Formula & Space group & System & Functional & Remark & Highest Γ-point phonon frequency [1/cm] & experiment \\
\hline
TaLaCaSrO₆ & Cm, no. 8 & - & HSE & without LO-TO splitting & 786 & - \\
ferroelectric lithium niobate & - & +1% biaxial (112̄0) strain at constant perpendicular cell length & r²SCAN & without LO-TO splitting & 882 & unstrained LiNbO3 (R-3): highest zone-centre phonon = 738 cm⁻¹ (powder, Raman scattering) \\
Y₂La₃Mg & P4/mmm, no. 123 & -0.75% uniaxial strain parallel to [110] & r²SCAN & doubtful: it relaxed to a cell whose proportions differ from the given one's by over 8%; without LO-TO splitting & 202 & - \\
CuPbSeTe & Pmn21 & - & rVV10 & without LO-TO splitting & 212 & - \\
AgCuZrMg & F4̄3m, no. 216 & - & r²SCAN & without LO-TO splitting & 253 & - \\
CuLa₂Si & Fm3̄m, no. 225 & - & MACE-MPA-0 (machine-learned potential) & without LO-TO splitting & 180 & - \\
Ga2S3 & I41md & - & r²SCAN & without LO-TO splitting & 405 & Ga2S3 (Cc): highest zone-centre phonon = 407 cm⁻¹ (powder, Raman scattering) \\
CuPd & P4/mmm, no. 123 & keeping the AuCu lattice & r²SCAN & without LO-TO splitting & 182 & - \\
Hg₂Cd₃Te₅ & R3m, no. 160 & - & PET-MAD-S 1.6+D3(BJ) (machine-learned potential) & without LO-TO splitting & 158 & - \\
CuBS2 & I-42d & -0.5% uniaxial strain along [110] & r²SCAN & without LO-TO splitting & 657 & - \\
PbRhTiLi & F4̄3m, no. 216 & - & r²SCAN & without LO-TO splitting & 380 & - \\
ZrPd3Au2 & Cmmm & +1% biaxial strain in the (001) plane & EAM (force field) & without LO-TO splitting & 199 & - \\
BiGa₃Se₄Te₂ & Cm, no. 8 & - & r2SCAN+rVV10 & without LO-TO splitting & 289 & - \\
Mg₃CdO₄ & P4̄m2, no. 115 & - & GGA-PBEsol & without LO-TO splitting & 612 & - \\
EuC2 & I4/mmm & - & HSE & without LO-TO splitting & 1908 & EuC2 (C2/c): highest zone-centre phonon = 1837 cm⁻¹ (powder, Raman) \\
FeCo₂ & C2/c, no. 15 & +1.2% uniaxial strain parallel to [010] & GGA-PBEsol & without LO-TO splitting & 309 & - \\